LiMg3Mn2Te6 (space group P1) was studied in DFT-r2SCAN, where its maximum local moment m_max equals 4.30 μB, its μ_0M_s equals 0.27 T, its spin polarization ratio at the Fermi energy (absolute value) equals 100 % and its energy of the lowest non-ferromagnetic order relative to the ferromagnetic state equals 26 meV per magnetic atom.

Within r2SCAN+U, Na7Cr2Cl11 (space group C2) (remark: the magnetic order is undecided) is found to have a maximum local moment m_max of 3.45 μB, a μ_0M_s of 0.20 T and an energy of the lowest non-ferromagnetic order relative to the ferromagnetic state of 0.0 meV per magnetic atom.

Within DFT-r2SCAN, NaLaEuF6 (space group P3) (remark: the magnetic order is undecided) is found to have a maximum local moment m_max of 6.76 μB, a μ_0M_s of 0.64 T and an energy of the lowest non-ferromagnetic order relative to the ferromagnetic state of 0.0 meV per magnetic atom.

Zr2Fe14Co3 (space group R-3m) was studied in DFT-PBE, where its maximum local moment m_max equals 2.58 μB, its μ_0M_s equals 1.71 T, its spin polarization ratio at the Fermi energy (absolute value) equals 33 % and its energy of the lowest non-ferromagnetic order relative to the ferromagnetic state equals 34 meV per magnetic atom.

Within r2SCAN+U, AgMn3O6 (space group C2/m) (remark: the magnetic order is undecided) is found to have a maximum local moment m_max of 3.30 μB, a μ_0M_s of 1.00 T and an energy of the lowest non-ferromagnetic order relative to the ferromagnetic state of 0.0 meV per magnetic atom.

Within r2SCANh, FeOsO4 (space group I41md) is found to have a maximum local moment m_max of 3.90 μB, a μ_0M_s of 0.00 T and an energy of the lowest non-ferromagnetic order relative to the ferromagnetic state of -87 meV per magnetic atom.

Within r2SCAN+U, Ca3Co5O10 (space group P-1) is found to have a maximum local moment m_max of 2.54 μB, a μ_0M_s of 0.18 T and an energy of the lowest non-ferromagnetic order relative to the ferromagnetic state of 378 meV per magnetic atom.

LaMn2Pt3 (space group Cmmm) was studied in DFT-r2SCAN, where its maximum local moment m_max equals 3.91 μB, its μ_0M_s equals 0.00 T, its spin polarization ratio at the Fermi energy (absolute value) equals 0.0 % and its energy of the lowest non-ferromagnetic order relative to the ferromagnetic state equals -111 meV per magnetic atom.

Within DFT-r2SCAN, LiMnF4 (space group P21/c) is found to have a maximum local moment m_max of 3.20 μB, a μ_0M_s of 0.00 T and an energy of the lowest non-ferromagnetic order relative to the ferromagnetic state of -1 meV per magnetic atom.

Within DFT-r2SCAN, Ti4FeB7 (space group Pmm2) (remark: the magnetic order is undecided) is found to have a maximum local moment m_max of 1.54 μB, a μ_0M_s of 0.00 T, a spin polarization ratio at the Fermi energy (absolute value) of 0.0 % and an energy of the lowest non-ferromagnetic order relative to the ferromagnetic state of -2 meV per magnetic atom.

VP2O7 (space group C2/c) was studied in DFT-PBE, where its maximum local moment m_max equals 0.66 μB, its μ_0M_s equals 0.00 T and its energy of the lowest non-ferromagnetic order relative to the ferromagnetic state equals -2 meV per magnetic atom.

Li2MgMnF6 (space group Pc) was studied in DFT-PBE, where its maximum local moment m_max equals 4.12 μB, its μ_0M_s equals 0.00 T and its energy of the lowest non-ferromagnetic order relative to the ferromagnetic state equals -18 meV per magnetic atom.

Fe2CoIr (space group P4/mmm) was studied in r2SCAN+rVV10, where its maximum local moment m_max equals 3.24 μB, its μ_0M_s equals 2.14 T, its spin polarization ratio at the Fermi energy (absolute value) equals 63 % and its energy of the lowest non-ferromagnetic order relative to the ferromagnetic state equals 16 meV per magnetic atom.

La2Fe5Ni12 (space group R32) was studied in DFT-r2SCAN, where its maximum local moment m_max equals 3.00 μB, its μ_0M_s equals 0.93 T, its spin polarization ratio at the Fermi energy (absolute value) equals 61 % and its energy of the lowest non-ferromagnetic order relative to the ferromagnetic state equals 52 meV per magnetic atom.

Within DFT-HSE06, CoF3 (space group C2/c) is found to have a maximum local moment m_max of 3.17 μB, a μ_0M_s of 0.00 T and an energy of the lowest non-ferromagnetic order relative to the ferromagnetic state of -138 meV per magnetic atom. In experiments on CoF3 (rhombohedral VF3 type, R-3c), the ordered moment is 4.4 μB (for Co, neutron diffraction).

Within DFT-HSE06, CuTiF6 (space group P4/mmm) is found to have a maximum local moment m_max of 0.81 μB and a μ_0M_s of 0.00 T.

Within DFT-r2SCAN, Ag2Ba2CoO2Se2 (space group I4/mmm) is found to have a maximum local moment m_max of 2.46 μB. In the lab, Ag2Ba2CoO2Se2 (I4/mmm) shows an ordered moment of 3.97 μB (for Co, 5 K, powder neutron diffraction).

NaCr2O4 (space group C2/m) was studied in DFT-PBE, where its maximum local moment m_max equals 1.96 μB and its energy of the lowest non-ferromagnetic order relative to the ferromagnetic state equals -9 meV per magnetic atom.

Within r2SCAN+U, VMo3O6 (space group R32) is found to have a maximum local moment m_max of 1.71 μB, a μ_0M_s of 0.00 T and an energy of the lowest non-ferromagnetic order relative to the ferromagnetic state of -159 meV per magnetic atom.

MnGaAs2 (space group I-42d) was studied in DFT-r2SCAN, where its maximum local moment m_max equals 3.89 μB, its μ_0M_s equals 0.50 T, its spin polarization ratio at the Fermi energy (absolute value) equals 100 % and its energy of the lowest non-ferromagnetic order relative to the ferromagnetic state equals 71 meV per magnetic atom.

SrFe2O4 (space group Ama2) was studied in DFT-r2SCAN, where its maximum local moment m_max equals 3.48 μB, its μ_0M_s equals 0.00 T and its energy of the lowest non-ferromagnetic order relative to the ferromagnetic state equals -441 meV per magnetic atom.

Co3CrO4(OH)4 (space group P-1) was studied in r2SCAN+rVV10, where its maximum local moment m_max equals 2.34 μB, its μ_0M_s equals 0.00 T and its energy of the lowest non-ferromagnetic order relative to the ferromagnetic state equals -9 meV per magnetic atom.

EuAuIn2 (space group Cmcm) was studied in DFT-PBE, where its maximum local moment m_max equals 6.79 μB, its μ_0M_s equals 0.81 T, its spin polarization ratio at the Fermi energy (absolute value) equals 39 % and its energy of the lowest non-ferromagnetic order relative to the ferromagnetic state equals 3 meV per magnetic atom.

TiMn2Pd3Sb3 (space group Imm2) was studied in r2SCAN+rVV10, where its maximum local moment m_max equals 4.24 μB, its μ_0M_s equals 0.59 T, its spin polarization ratio at the Fermi energy (absolute value) equals 91 % and its energy of the lowest non-ferromagnetic order relative to the ferromagnetic state equals 41 meV per magnetic atom.